First-principles data

In3GaSe3S [R3m] was studied in rVV10, where its energy of formation equals -0.52 eV per atom.
Within DFT-PBEsol, Ti2TaNbCu8 [C2/m] (+2% biaxial strain in the (010) plane) is found to have a lowest optical phonon at the zone centre (negative if imaginary) of 80.57 cm⁻¹.
Within DFT (LDA), HfMnBr₆ [R-3] is found to have a net moment of 0.62 μB per atom.
Within DFT (r2SCAN), RuO2 [P42/mnm] is found to have a calculated band gap of 0.00 eV. Experimentally, it has a band gap of 0 eV (a metal, no gap).
Within revTPSS, rutile WO2 [P42/mnm] (-1% biaxial strain in the (100) plane) is found to have a density of states within about 0.2 eV of the Fermi level of 0.230 states/eV per atom.
Within optB86b-vdW, AlCuNiTi [F-43m] (ε_biax = -0.5% in the (001) plane) is found to have a volume of 12.9 Å³ per atom.
HfSn₂GeAs₄ [Cm] was studied in r2SCAN+D3(BJ), where its energy of formation equals -0.03 eV per atom.
B₄AlSb₃As₂ [Imm2] was studied in SevenNet-0 (machine-learned potential), where its elastic Debye temperature equals 334.5 K.
ZrRb₂Br₅I [I4mm] was studied in PET-MAD-S 1.6 (machine-learned potential), where its volume equals 36.3 Å³ per atom.
Within mBEEF, Pd₂V [Immm] (uniaxial strain ∥ [001]: -1.6%) is found to have a density of states within about 0.2 eV of the Fermi level of 0.801 states/eV per atom, a mean Fermi velocity of 4.145 10⁵ m/s, an energy relative to the unstrained cell of 2.227 meV/atom and a uniaxial stress, positive in tension of -2.722 GPa.
HgMgGe₂P₄ [I-4] was studied in PET-MAD-S 1.6+D3(BJ) (machine-learned potential), where its elastic constant C44 equals 45.12 GPa, its highest zone-centre vibration of the computed cell equals 383.6 cm⁻¹, its Poisson's ratio (Hill average) equals 0.297, its longitudinal speed of sound in a polycrystal equals 4.991 km/s, its transverse speed of sound in a polycrystal equals 2.680 km/s and its elastic Debye temperature equals 318.3 K.
Within WC, NiScLiSi [F-43m] (ε_biax = -1.2% in the (001) plane) is found to have a calculated smallest direct gap of 1.111 eV.
CuRuMgSi [F-43m] was studied in SevenNet-0 (machine-learned potential), where its energy of formation equals -0.30 eV per atom.
Within DFT (LDA), MgO (magnesium monoxide) [R3m] is found to have a calculated smallest direct gap of 3.497 eV. In the lab, MgO (Fm-3m) shows a band gap of 7.7 eV (approximate).
InRh₂Y₃ [P4/mmm] was studied in DFT (r2SCAN), where its energy of formation equals -0.81 eV per atom.
ZnCd₂SSe₂ [Imm2] was studied in HLE16, where its mean electronic relative permittivity equals 4.892 and its long-wavelength refractive index (mean over directions) equals 2.212.
GaInTeS₂ [Cmc2₁] was studied in rVV10, where its volume equals 26.4 Å³ per atom.
GaIn₃P₂As₂ [Amm2] (sheared by +3.38% between the [100] and [010] axes) was studied in hybrid DFT (HSE06), where its calculated smallest direct gap equals 0.728 eV, its energy relative to the unstrained cell equals 2.218 meV/atom and its shear stress equals 0.820 GPa.
ZrTi3C4 [Pm-3m] was studied in hybrid DFT (HSE06), where its density of states within about 0.2 eV of the Fermi level equals 0.071 states/eV per atom.
Co₄Eu₂AsP₃ [Amm2] was studied in hybrid DFT (HSE06), where its net moment equals 1.79 μB per atom.
Within DFT-PBEsol, Ag₂TiSb [P4/mmm] (remark: without LO-TO splitting) is found to have a top optical phonon of 239 cm⁻¹.
Within optB88-vdW, Y2SiSe [P4/mmm] (remark: doubtful: it includes the strain energy of another functional's geometry) is found to have an energy of formation of -1.42 eV per atom.
Within DFT-PBEsol, Sn₃Ti₂C₅ [R3m] is found to have an elastic Debye temperature of 455.8 K.
ZrIrCu [Cmcm] was studied in hybrid DFT (HSE06), where its lowest optical phonon at the zone centre (negative if imaginary) equals 89.75 cm⁻¹.
Within PET-OMAD-S (machine-learned potential), alpha-SnS [Pnma] (at 1 GPa) (remark: doubtful: it relaxed to a cell whose proportions differ from the given one's by over 8%) is found to have a volume of 22.7 Å³ per atom. In the lab, SnS (Pnma) at ambient pressure shows a volume of 24.31 Å³/atom (diffraction).
Ag₂CaGeS₄ [I222] was studied in MS0, where its mean electron mass equals 0.30 electron masses.
Within hybrid DFT (HSE06), AlGa₂InSb₄ [I-42m] is found to have a volume of 30.5 Å³ per atom.
TaW2Ti [Imm2] was studied in AM05, where its volume equals 16.1 Å³ per atom.
Within DD-RSH-CAM, ZrTeS4 [P2/m] is found to have a calculated smallest direct gap of 1.648 eV.
Mo₃Nb₂Ti [Cmm2] (biaxially strained by +3.6% in the (100) plane, cell otherwise fixed) was studied in DFT (r2SCAN), where its mean distance to the nearest neighbour equals 2.768 Å, its shortest distance from Mo to its first shell of neighbours equals 2.723 Å and its longest distance from Mo to its first shell of neighbours equals 3.316 Å.
Al₄RhRu₃ [Pmmm] was studied in hybrid DFT (HSE06) (remark: doubtful: it includes the strain energy of another functional's geometry), where its energy of formation equals -0.99 eV per atom.
Within DFT (r2SCAN), Al₂B₂P₃Sb [R3m] is found to have a hole mass (harmonic mean over directions) of 0.293 m_e.